Calculated properties

Task: estimate the DFT (r2SCAN) result for NaKTe (Pnma).
Answer: lattice constant a 8.566 Å, lattice constant b 5.148 Å, lattice constant c 9.223 Å, density 3.098 g/cm³, mean distance to the nearest neighbour 3.264 Å and shortest distance between two atoms 3.125 Å
Experiment gives NaKTe (Pnma) a = 8.521 Å (Guinier X-ray powder diffraction, on the paper's own axes).

Q: What does MACE-MPA-0 (machine-learned potential) give for zinc on the silicon site (ZnSi) in ordered PdGe0.5Si0.5 (Pmc2_1) (1/8 substitution)?
A: The substitution energy is 0.01 eV.

Task: estimate the hybrid DFT (HSE06) result for the (11-20) facet of Al2NP (P3m1) (film 5.2 angstroms in thickness).
Answer: calculated band gap 2.32 eV

Task: estimate the DFT-PBE result for the (100) facet of ordered Sc0.5Al0.5N (C2/m) (film 13.1 angstroms in thickness).
Answer: surface energy 1.04 J/m2